First-principles data

hexagonal CoNi3 intermetallic in P-6m2, ε_biax = +1.5% in the (0001) plane by N12 → mean Fermi velocity ⟨vF⟩ 2.179 10⁵ m/s, spin polarization ratio near the Fermi energy -79.50 %, maximum local spin moment 1.634 Bohr magnetons, strain energy 5.190 meV atom⁻¹, mean in-plane stress (negative in compression) 5.642 GPa; vs observed: unstrained CoNi3 (Fm-3m): ordered moment 1.9 μB (for Co, neutron diffraction)
orthorhombic Ti2Co7 intermetallic in Fmmm by r2SCAN (remark: doubtful) → calculated VBM–CBM gap 0.00 eV
Mo6Pt7 in R-3m by HSE06 → formation energy per atom 0.04 eV per atom
RbCuGe2 in P42/mmc by r2SCAN (remark: doubtful: it relaxed to a cell whose proportions differ from the given one's by over 8%) → electron band mass 0.18 mₑ
fct FePt, sheared by +1.5% between the [110] and [001] axes by TM → total magnetic moment per atom 1.64 μB/atom; vs observed: unstrained FePt (P4/mmm): net moment 1.7 μB/atom
Sr2V2O7 in C2/m by HSE06+BSE → electron–hole binding energy of the lowest direct excitonic state 2.525 eV, lowest bright exciton energy 3.124 eV, refractive index n at 589 nm with electron-hole interaction 1.903
monoclinic SrPdIn3Ga intermetallic in Cm, ε_[010] = -1%, uniaxial by r2SCAN → lattice constant a 16.96 Å, unit-cell edge length b 4.499 Å, lattice constant c 7.348 Å, D_calc 7.207 g cm⁻³, average nearest-neighbor distance 2.819 Å, shortest Pd–neighbor distance in the first coordination shell 2.533 Å
BaYSi4 in P6/mmm by PBEsol → average volume per atom 21.3 A^3/atom
hexagonal platinum germanide Pt2Ge in P6_3/mmc by r2SCAN → D_calc 16.30 g cm⁻³, average nearest-neighbor distance 2.564 Å, lattice constant a 4.173 Å, lattice constant c 6.252 Å, Pt-site bond distance averaged over the first neighbor shell 2.857 Å
orthorhombic F in Pbca by HSE06+D3(BJ) → electron band mass 3.05 mₑ
tetragonal AgNi3Al4 intermetallic in P4/mmm by SevenNet-0 (machine-learned potential) → wavenumber of the lowest-lying optical phonon at the Brillouin zone centre (negative if imaginary) 41.23 1/cm
orthorhombic ordered W0.75Mo0.25O3 in Pmmm, +1.6% biaxial strain in (010), no Poisson relaxation by HSE06@PBE → calculated minimum direct band gap 1.948 eV